Calculated properties

GW (G0W0@PBE) predicts that TiHfO4 (space group Cmmm) has a calculated minimum direct band gap of 3.889 eV.
HSEsol gives diamond-cubic Ge (space group Fd-3m) a calculated minimum direct band gap of 0.718 eV.
Experimentally, unstrained CdO3Sn (ilmenite, R-3) has a band gap of 3.07 eV. HSE gives rhombohedral CdO3Sn (space group R-3, #148) (lattice fixed to that of CoSnO3) a calculated minimum direct band gap of 3.567 eV.
As measured, Mg0.5Zn0.5O (alloy, P63mc) has a band gap of 4.5 eV (film). GLLB-SC predicts that trigonal ordered Mg0.5Zn0.5O (space group P3m1, #156) (under biaxial strain of +3% in the (0001) plane, other dimensions fixed) has a calculated minimum direct band gap of 3.795 eV.
GGA-PBEsol gives trigonal CsF6SnTl (space group P3m1, #156) a calculated minimum direct band gap of 4.942 eV.
HSE06@PBE gives trigonal S3Se3Te2Zn8 (space group P3m1, #156) a calculated minimum direct band gap of 1.283 eV.
As measured, HfO3Sr (Pnma) has a band gap of 6.1 eV (film, spectroscopic ellipsometry). r²SCAN gives cubic perovskite HfO3Sr a calculated minimum direct band gap of 4.667 eV.
PBE0+D4 gives tetragonal CaINNa2 (space group P4/mmm, #123) (uniaxial [100] strain of -3%) a calculated minimum direct band gap of 1.689 eV.
HSE predicts that orthorhombic GeHfO8Ti2 (space group Pmm2, #25) (biaxial ε∥ = -2%, (001) plane) has a calculated minimum direct band gap of 4.397 eV.
HSE06@PBE gives orthorhombic ordered Sn0.5Ge0.5O2 (space group Cmmm, #65) (uniaxial [100] strain of +4.5%) a calculated minimum direct band gap of 2.453 eV.
PBE0@PBE predicts that NaAuC2N2 (space group R-3) has a calculated minimum direct band gap of 3.276 eV.
HSE gives a sheet of BiAs3Se2Te4 a calculated minimum direct band gap of 1.402 eV.